Computed values

Formula & Space group & Case & expt. & Functional & Result \\
\hline
Pb$_2$CdBr$_6$ & #162 & (0001) slab & - & r²SCAN+rVV10 & surface energy 0.09 J/m² \\
cubic SrHfO$_3$ & - & - & SrHfO3 (Pnma): band gap = 6.1 eV (film, spectroscopic ellipsometry) & evGW0 from r²SCAN & least direct gap by evGW0 6.65 eV \\
Ta$_2$WRu & #225 & - & - & r2SCAN & volume 16.2 Å³ per atom \\
bismuth zinc oxyborate & No. 32 & - & - & r2SCAN & bulk modulus 103 GPa \\